DFT results

- NaCl-type BrK: r²SCAN+D3 sound velocity, longitudinal 3.24 km/s, transverse sound velocity 1.80 km/s, θD 174 K; vs experiment: longitudinal speed of sound 3.08 km/s (at 298 K), transverse speed of sound 1.685 km/s (NaCl structure, polycrystal, derived from elastic constants and density, VRH average), Debye temperature 174 K (calorimetric, limit T to 0 K)